Crystal  Space group  System  experiment  Method  Remark  Result
Ti3Si4C7  R3m  -  -  HSE  -  calculated band gap 1.5 eV
Pd-Ni-Sn compound Pd2NiSn  Fm-3m  -  -  r²SCAN  -  density 10.78 g/cm³; mean distance to the nearest neighbour 2.693 Å; lattice constant a 6.219 Å; mean distance from the Ni site to its 8 nearest neighbours 2.693 Å
indium aluminum phosphide (InAl3P4)  Pmm2  -  -  GGA-PBEsol  without LO-TO splitting  highest zone-center phonon 438 cm⁻¹
NiCu  Pm-3m  -  -  SCAN  -  magnetic moment 0.1 μB per atom
yttrium scandium gold germanide (YScAu2Ge2)  P3m1  -0.8% biaxial strain in the (0001) plane  -  HSE  doubtful: the average over energy may be far from the value at the Fermi level itself, and can even change the other way  density of states within about 0.2 eV of the Fermi level 0.256 states/eV per atom
Ta2Si  P-3m1  -  -  mBEEF  -  density of states within about 0.2 eV of the Fermi level 0.408 states/eV per atom; mean Fermi velocity 5.341 10⁵ m/s
Hf2N2S  I4/mmm  -  -  DD-r²SCANH  -  calculated band gap 3.1 eV
CsLaIn2Br6  R3  -  -  WC  -  volume 41 Å³ per atom
nickel diarsenide (NiAs2)  C2/c  -  -  PET-OMAD-S (machine-learned potential)  -  lowest optical phonon at the zone centre (negative if imaginary) 30.31 cm⁻¹
Si2S3O  C2  +1% biaxial strain in the (010) plane  -  PET-OMAD-S (machine-learned potential)  -  volume 21 Å³ per atom
Hg4SSeTe2  R3m  -  -  HISS  -  calculated band gap 0.0 eV
LaNbO4  I41/a  -  LaNbO4 (C2/c): highest zone-centre phonon 803 cm⁻¹ (at room temperature, by Raman spectroscopy, on a polycrystal)  GGA-PBEsol  without LO-TO splitting  highest zone-center phonon 792 cm⁻¹